When Zn2ZrO4 in R-3m is calculated with r2SCAN+rVV10, the volume is 11.4 A^3/atom.
When FeB-type LaSi in Pnma is calculated with r²SCAN, the volume is 25.9 A^3/atom. Experiment gives it a volume of 25.16 Å³/atom (diffraction).
We ran HSE06 on Ba2CdAs2 in Cmc21 and found that its computed minimum direct band gap is 1.07 eV.
When La2Th in P63mc is calculated with PBEsol with the coupling to phonons, the electronic specific heat coefficient γ is 24.72 mJ/(mol K²).
We ran r²SCAN on LiTlCdO3 in Pmn21 and found that its crystal density is 8.30 g cm⁻³ and its cohesive energy per atom is 3.45 eV/atom.
When CaY2Co2 in R-3m is calculated with PBEsol (remark: the magnetic order is undecided), the net magnetization is 0.07 μB/atom.
We ran rev-vdW-DF2 on Bi2O2Te in I4/mmm and found that its crystal density is 9.38 g cm⁻³, its E_hull (compound itself excluded from the hull) is -33 meV/atom and its density of states at the Fermi level is 0.04 per eV per atom.
When KAg2As in I4/mmm is calculated with r²SCAN, the net magnetization is 0.00 μB/atom.
We ran r2SCAN, at 300 K with vibrations on half-Heusler TaFeSb in F-43m and found that its r2SCAN volume at 300 K including vibrational effects is 17.35 A^3/atom.
When KNbSiO5 in P41 is calculated with LDA, the formation energy per atom is -2.95 eV/atom.
When KPtScTe4 in P3m1 is calculated with rev-vdW-DF2, the volume is 28.9 A^3/atom.
We ran r2SCAN+rVV10 on ThReCN2 in P4/mmm and found that its net magnetization is 0.00 μB/atom.
When NbI2Cl3 in P21 (gap: HSE06, wavelength: 589, thickness: 500) is calculated with an independent-particle absorption spectrum (r2SCAN+rVV10, shifted to HSE06's gap), the computed absorption onset relative to the band gap is 0.10 eV, the polarization-dependent absorption edge shift is 0.02 eV, the absorption coefficient at 589 nm is 0.00 per μm, the photovoltaic efficiency limit for an absorber thickness of 500 nm is 12.6 %, the index of refraction n for 589 nm light is 2.57 and the birefringence at 589 nm is 0.413.
We ran HSE06 on BaAgCuGeSe4 in I-4 and found that its computed bandgap energy is 1.23 eV.
We ran HSE06 on NaSbP2Se6 in P21 and found that its computed bandgap energy is 2.45 eV.
We ran Boltzmann equation in PET-MAD, on a structure that the potential relaxed and DFT didn't on SrCa2I6 in P-31m (temperature: 300) and found that its coherence (tunnelling) conductivity normalised to total κ_L at 300 K (BTE, MLIP force constants) is 20 %, its relative contribution of four-phonon processes to the scattering of heat-carrying modes at 300 K, from the Boltzmann transport equation with a machine-learned potential is 22 % and its phonon mean free path at 50% cumulative lattice thermal conductivity at 300 K (BTE, machine-learning potential) is 3.9 nm.
We ran r²SCAN on CsVO2(SeO3) in P21 and found that its static dielectric constant is 7.9.
When MoP2Se2 in P63/mmc is calculated with r2SCAN+D4, the computed bandgap energy is 0.70 eV.
When Cu2ZnSnS4 in I-42m (temperature: 600, doping: 20) is calculated with r²SCAN, the electron m*_cond at n = 10²⁰ cm⁻³ and 600 K is 0.35 mₑ, the n-type Fermi surface complexity factor N_v*K* at 10²⁰ cm⁻³ and 600 K is 1.0, the maximum n-type power factor along the best axis at 600 K (τ = 10 fs) is 5.1 μW/(cm K²), the p-type conductivity mass at 600 K and a doping level of 10²⁰ cm⁻³ is 0.99 mₑ, the p-type Fermi surface complexity factor N_v*K* at 10²⁰ cm⁻³ and 600 K is 3.2 and the maximum p-type power factor along the best axis at 600 K (τ = 10 fs) is 46.1 μW/(cm K²).
We ran PBEsol on CaIrP in P213 and found that its Allen–Dynes logarithmic average frequency is 15.6 meV and its product λ⟨ω²⟩ of EPC constant and mean square phonon frequency is 159 meV².
When KNa4H4F in I4/m is calculated with r2SCAN+rVV10, the crystal density is 1.71 g cm⁻³, the E_hull (compound itself excluded from the hull) is 33 meV/atom and the cohesive energy per atom is 2.37 eV/atom.
When YRe2AlC in Cmcm is calculated with r²SCAN, the computed bandgap energy is 0.00 eV.
When Zr2PTe2 in R-3m is calculated with r²SCAN, the volume is 26.1 A^3/atom.
We ran PBE on VFeP in F-43m and found that its electron effective mass is 0.48 mₑ.
We ran optB86b-vdW on (HF)4(NO2F) in P1 and found that its volume is 11.6 A^3/atom.
When CsKHfO3 in I4mm is calculated with r²SCAN, the formation energy per atom is -2.62 eV/atom.
We ran r2SCAN+rVV10 on Pt6HgIn5 in P-62m and found that its volume is 20.1 A^3/atom.
When TlHBr2 in I4/mcm is calculated with r2SCAN+rVV10, the pressure dependence of the mean index of refraction d⟨n⟩/dP is 58.38 10⁻³ per GPa, the highest photoelastic stress coefficient is 17.2 per TPa, the maximum acousto-optic figure of merit M_2 for longitudinal waves is 151.67 10⁻¹⁵ s³/kg and the largest Brillouin scattering figure of merit n⁷p²/ρv is 1103.5 10⁻⁹ m² s/kg.
When RhReAs2Te2 in Pc is calculated with HSE06, the computed bandgap energy is 0.62 eV.
We ran G0W0 from r2SCAN (with r2SCAN's spin-orbit coupling added) on Li2AgBiSe3 in Cc and found that its smallest direct bandgap in single-shot GW (G₀W₀) with spin–orbit effects is 2.51 eV and its computed minimum direct gap minus fundamental gap from G0W0 with spin-orbit coupling is 0.28 eV.
We ran r2SCAN+U on NiCoMn2O6 in R3 and found that its crystal density is 5.61 g cm⁻³ and its E_hull (compound itself excluded from the hull) is 1 meV/atom.
When YTiNbO6 in P21/c is calculated with LDA, the static dielectric constant is 44.9. Experimentally, YTiNbO6 (euxenite, Pbcn) has a static permittivity of 19 (ceramic, at microwave frequency).